[DFT-HSE06] NiSn (space group P63/mmc), +0.75% uniaxial strain along [0001]: computed VBM–CBM gap = 0.0 eV
[rMGGAC] Al₃BN₂P₂ (space group No. 115), at 4 GPa: computed VBM–CBM gap = 0.9 eV
[DFT-r2SCAN] BeO (space group I4/m): computed VBM–CBM gap = 7.2 eV; vs measured: BeO (wurtzite, P63mc): band gap = 10.6 eV
[DFT (LDA)] Sn₄PdCo (space group No. 123): computed VBM–CBM gap = 0.0 eV
[HSE03+SOC] HfSn₃O₈ (space group No. 12): computed VBM–CBM gap = 3.5 eV
[HSEsol+SOC] Pt₂YMg (space group No. 123): computed VBM–CBM gap = 0.0 eV
[CAM-B3LYP] In₄Sb₃Bi (space group No. 215): computed VBM–CBM gap = 1.6 eV
[HSE03] IrTiSc (space group No. 189): computed VBM–CBM gap = 0.0 eV
[HSEsol] ZnPb₃Se₃Te (space group No. 160), lattice fixed to that of Pb₃CdSe₃Te: computed VBM–CBM gap = 0.8 eV
[HSE12s] Ge₄Sn₂SiC (space group No. 6): computed VBM–CBM gap = 0.0 eV
[MS0] ordered AlP₀.₁₂₅As₀.₃₇₅Sb₀.₅ (space group No. 160): computed VBM–CBM gap = 1.0 eV
[SCAN+rVV10] Pt₃Ti₂ZrSi₃ (space group No. 156), biaxially strained by +2% in the (0001) plane, cell otherwise fixed: computed VBM–CBM gap = 1.2 eV